Task: estimate the DFT-r2SCAN result for interstitial H in Co8Ga in I4/mmm.
Answer: H–host binding energy for a single guest atom -0.33 eV, relaxation volume Ω_rel of an interstitial hydrogen atom 2.2 Å^3, difference in total cell magnetic moment (with minus without one interstitial H atom) -0.23 Bohr magnetons and net magnetic moment reduction caused by one added H atom 0.23 Bohr magnetons

Task: estimate the the study of a defect (r2SCAN, against HSE06's band edges, with one trapped carrier's self-interaction removed) result for interstitial Na in Mg2ZrO4 in C2/m.
Answer: defect formation energy at mid-gap under the most favorable growth conditions -1.41 eV and ΔEf of the interstitial (EF at mid-gap, μ of the pure element) -1.52 eV

Q: What does RPBE give for Ti2CO(100) surface in I41/amd?
A: The adsorption energy of CO calculated with the RPBE functional is -0.686 eV.

Q: What does r2SCAN+U give for V2SiO4 in Pnma?
A: The ρ is 4.16 g/cc and the decomposition energy (negative if stable) is 27 meV atom⁻¹.

Experiment gives ScS (Fm-3m) a volume of 17.23 Å³/atom (diffraction) and a formation enthalpy of -413 kJ/mol (NaCl type, 298 K).
Q: What does DFT-PBEsol give for rock-salt ScS in Fm-3m (compare: structure)?
A: The volume calculated with the PBEsol functional is 17.04 Å^3/atom and the energy of formation ΔEf (GGA-PBEsol) is -2.009 eV/atom.

Task: estimate the r2SCAN+rVV10 result for TiNb2C2 in C2/c.
Answer: shear modulus 100 GPa and Young's modulus of elasticity 260 GPa

Task: estimate the DFT-r2SCAN result for ZrNb3Al2C2 in P3m1.
Answer: shear modulus 116 GPa and Young's modulus of elasticity 283 GPa

Q: What does r2SCAN+rVV10 give for Zn2SnS4 in I-42m?
A: The ρ is 4.07 g/cc, the decomposition energy (negative if stable) is 49 meV atom⁻¹ and the cohesive energy per atom is 3.46 eV/atom.

Task: estimate the DD-r2SCANH with spin-orbit coupling result for MgSbF5 in P21/c.
Answer: calculated band gap 7.79 eV

Q: What does DFT-r2SCAN give for Th3RuTe2(10-1) surface in C2/m?
A: The surface energy per unit area is 0.77 J/m^2.

Q: What does DFT-r2SCAN give for TiNi15Al4 in P4/mmm?
A: The calculated band gap is 0.00 eV.

Task: estimate the G0W0 with spin-orbit coupling result for Mg3MoO6 in R-3.
Answer: calculated band gap 4.41 eV

Q: What does HSE06 with spin-orbit coupling where it matters, averaged at 300 K, over all directions give for ZnBeTe2 in I-42d?
A: The average hole effective mass (HSE06) is 0.43 m₀.

Q: What does r2SCAN+rVV10 give for BiScS3 in R3c?
A: The electron density-of-states effective mass is 4.43 m₀, the density of states effective mass of holes mdh is 3.70 m₀, the minimum interband spacing to the next-higher band over near-edge electron states is 0.00 eV, the m*e along the lightest axis is 0.56 m₀, the m*e along the heaviest axis is 1.65 m₀ and the energy separation between the CBM and the opposite-spin conduction band edge is 0.00 eV.

Task: estimate the r2SCAN+rVV10 result for AgZn2InS4 in I-4.
Answer: ρ 4.63 g/cc, decomposition energy (negative if stable) 11 meV atom⁻¹ and cohesive energy per atom 3.44 eV/atom

Task: estimate the DFT-r2SCAN result for Sc2Mg2Cu in I4/mmm.
Answer: shear modulus 35 GPa and Young's modulus of elasticity 86 GPa

Q: What does RPBE give for Pd13Sn2(-113) surface in P-1?
A: The surface energy per unit area is 1.00 J/m^2.

Q: What does r2SCAN+rVV10 give for CuMg8Cd16Zn7Se32 in C2 (remark: the magnetic order is undecided)?
A: The total magnetic moment per atom is 0.02 μ_B/atom.

Task: estimate the DFT-r2SCAN result for Ruddlesden-Popper Eu2TiO4.
Answer: E_form -3.36 eV/atom

Task: estimate the DFT-r2SCAN result for LaCoAl4 in Pmma.
Answer: E_form -0.50 eV/atom

Task: estimate the DFT-r2SCAN result for Bi16FeSn15O56 in P-1.
Answer: E_form -1.60 eV/atom

Task: estimate the DFT-r2SCAN result for TcSi in P213.
Answer: total magnetic moment per atom 0.00 μ_B/atom

Q: What does DFT-r2SCAN give for interstitial Br in TiMoAl6 in P4/mmm?
A: The relaxation volume Ω_rel of an interstitial bromine atom is 38.2 Å^3 and the difference in total cell magnetic moment (with minus without one interstitial Br atom) is 0.00 Bohr magnetons.

Task: estimate the DFT-HSE06 result for Li60BiTa11O60 in C2/m.
Answer: calculated band gap 4.58 eV